First-principles data

DFT (PBEsol) run on C2 Hf1 Si1 in No. 156 (remark: without LO-TO splitting) finished: highest zone-center phonon frequency = 782 cm⁻¹
DFT (PBEsol) run on D022 TiAl3 in I4/mmm, at 3 GPa (remark: without LO-TO splitting) finished: highest zone-center phonon frequency = 363 cm⁻¹
DFT (PBEsol) run on rock-salt hafnium carbide, uniaxially strained by -3% along [001] (remark: without LO-TO splitting) finished: highest zone-center phonon frequency = 550 cm⁻¹
r2SCAN meta-GGA run on B2 PdCu in No. 221, uniaxially strained by -1% along [110] (remark: without LO-TO splitting) finished: highest zone-center phonon frequency = 218 cm⁻¹
DFT (PBEsol) run on AgAl3 in Cmmm (remark: without LO-TO splitting) finished: highest zone-center phonon frequency = 328 cm⁻¹
DFT (PBEsol) run on PbSe2 (lead diselenide) in No. 136 (remark: without LO-TO splitting) finished: highest zone-center phonon frequency = 164 cm⁻¹
GFN1-xTB (tight binding) run on alpha-tin, ε = +2% along [111], all other strain components zero (remark: without LO-TO splitting) finished: highest zone-center phonon frequency = 210 cm⁻¹ [measured: Sn (diamond cubic (alpha-Sn), Fd-3m): highest zone-centre phonon = 198 cm⁻¹ (film, 300 K, Raman spectroscopy)]
DFT (PBEsol) run on ordered Ta0.5Nb0.5N in No. 164 (remark: without LO-TO splitting) finished: highest zone-center phonon frequency = 673 cm⁻¹
PET-OMAD-S (machine-learned potential) run on Ba1 Si2 Zn2 in No. 139 (remark: without LO-TO splitting) finished: highest zone-center phonon frequency = 387 cm⁻¹
DFT (PBEsol) run on Ge1 Mg1 Na1 in No. 129 (remark: without LO-TO splitting) finished: highest zone-center phonon frequency = 283 cm⁻¹
DFT (PBEsol) run on B1 scandium nitride (remark: without LO-TO splitting) finished: highest zone-center phonon frequency = 305 cm⁻¹ [measured: ScN (Fm-3m): highest zone-centre phonon = 340.7 cm⁻¹ (film, spectroscopic ellipsometry)]
PET-OMat-S (machine-learned potential) run on MgZnSe2 in P3m1 (remark: without LO-TO splitting) finished: highest zone-center phonon frequency = 280 cm⁻¹